Computed values

## La$_{2}$YAl$_{3}$O$_{9}$ (lanthanum yttrium aluminum oxide) (P$\bar{3}$m1), uniaxially strained by -0.8% along [11$\bar{2}$0]
r²SCAN+D3(BJ)-ATM results
computed E$_{gap}$: 3.72 eV

## TlTe (thallium telluride) (I4/mcm)
hybrid DFT (HSE06) results
computed E$_{gap}$: 0.00 eV

## AlGa$_{2}$N$_{2}$P (P3m1), (0001) biaxial strain, ε = -1.5%
DFT (PBE) results
computed E$_{gap}$: 0.00 eV

## cubic BaO$_{3}$Zr (Pm$\bar{3}$m), uniaxially strained by +2.4% along [001]
PBE0@PBE results
computed E$_{gap}$: 5.65 eV
lab value: unstrained BaO3Zr (Pm-3m): band gap 4.97 eV (powder, 295 K, diffuse reflectance)